Crystal & Symmetry & Case & Functional & Remark & Theoretical minimum direct energy gap [eV] & lab value \\
\hline
Be$_2$Zn$_3$SSe$_4$ & R3m & - & r2SCAN+rVV10 & - & 2.512 & - \\
B-V2O5 & C2/c & +3% biaxial strain in the (010) plane & LDA & - & 1.463 & unstrained V2O5 (Pmmn): smallest direct gap 2.3 eV (powder, diffuse reflectance) \\
Ba$_3$Ti$_2$O$_7$ & Fmm2 & -0.75% axial strain in the [010] direction & HSE06 & - & 4.078 & - \\
LuBiO$_4$ & P2/c & - & PBEsol & - & 0.509 & - \\
ordered Hf$_{0.5}$Ti$_{0.5}$O$_2$ & P2$_1$/m & in the HfSnO$_4$ lattice & HSE06 & - & 4.506 & - \\
La3CuSnSe7 & P63 & - & HSE06 & - & 2.307 & - \\
GaAl$_3$P$_3$As & Pmm2 & - & LDA+SOC & - & 1.370 & - \\
cubic boron arsenide & F$\bar{4}$3m & - & HSE06 & - & 4.106 & smallest direct gap 4.12 eV (298 K, ellipsometry) \\
InGa3N4 & P-43m & - & HSE06 & - & 2.151 & In0.25Ga0.75N (alloy, wurtzite, P63mc): band gap 2.71 eV (film, spectroscopic ellipsometry) \\
TiAs$_2$O$_6$Br$_2$ & P$\bar{3}$ & - & GW (G₀W₀@PBEsol) & doubtful: the cells may differ in a second way, such as a distortion that only some of them made, so their differences needn't come from the stated change & 3.912 & - \\
ordered Ge$_{0.5}$Si$_{0.5}$O$_2$ & Cmmm & - & WC & - & 3.152 & - \\
LuMgNO & P4/mmm & under biaxial strain of +2% in the (110) plane & HSE06 & - & 2.090 & - \\
ordered SiS$_{0.5}$Se$_{1.5}$ & C2 & - & LDA & - & 2.293 & - \\
LiAgO$_2$ & C2/c & - & GW (G₀W₀@r2SCAN) & - & 2.982 & - \\
zinc-blende boron nitride & - & - & HSE06 & - & 10.53 & BN (hexagonal (h-BN), P63/mmc): smallest direct gap 6.4 eV (film, 300 K, photocurrent spectroscopy) \\
HgTlBiSnBr$_4$ & Cm & - & PBEsol & doubtful: it relaxed to a cell whose proportions differ from the given one's by over 8% & 0.803 & - \\